DFT results

Co3NiSi8 (Cmmm), -0.5% biaxial strain in the (001) plane | GFN1-xTB (tight binding) | strain-induced change in total energy: 0.346 meV per atom | avg. in-plane stress (+ = tension): -0.907 GPa
BrClCoH₄O₂ (Cm, #8), FM spin arrangement | PBE | unit-cell parameter b: 8.443 Å | cell length c: 3.694 Å | mass density: 2.691 g cm⁻³ | average nearest-neighbor distance: 1.386 Å | conventional-cell β: 113.5 degrees
WB4 (Immm) | revTPSS (remark: doubtful: it includes the strain energy of another functional's geometry) | heat of formation: -0.14 eV/atom
matlockite-type BaClF (P4/nmm, #129), -0.5% uniaxial strain parallel to [110] | PBE | average electron effective mass: 0.57 mₑ
Fe3SnGe (R3m), -0.75% biaxial strain in the (0001) plane | MACE-MPA-0 (machine-learned potential) | strain-induced change in total energy: 1.327 meV per atom | avg. in-plane stress (+ = tension): -1.931 GPa
WMo3S8 (Pmm2) | r²SCAN+D3(BJ) | mass density: 5.624 g cm⁻³ | average nearest-neighbor distance: 2.400 Å | a: 3.169 Å | unit-cell parameter b: 12.36 Å | cell length c: 5.489 Å | mean distance between the tungsten site and the 6 closest atoms: 2.401 Å
SSeSn (P3m1, #156) | HSE06 | calculated bandgap: 0.99 eV [observed: SSeSn (alloy, P-3m1): band gap 1.59 eV (nanostructure, diffuse reflectance)]
anti-CdCl2-type Cs₂O, at 1.5 GPa | r2SCAN | average volume per atom: 30.9 Å³/atom [observed: Cs2O (R-3m) at ambient pressure: volume 33.10 Å³/atom (diffraction)]
ordered Ge₀.₈₇₅Si₀.₁₂₅ (P3m1, #156) | PBE (remark: doubtful: the gap is so narrow that the bands may be crossed or inverted) | calculated bandgap: 0.10 eV
hexagonal BaS₃Ti (P6₃/mmc, #194) | PBE | heat of formation: -1.66 eV/atom
B₃GaN₂P₂ (P3m1, #156) | PBE+D3(BJ) | heat of formation: -0.22 eV/atom
Li6CdIn5 (P3m1), -1.6% biaxial strain in the (0001) plane | PBEsol | calculated bandgap: 0.00 eV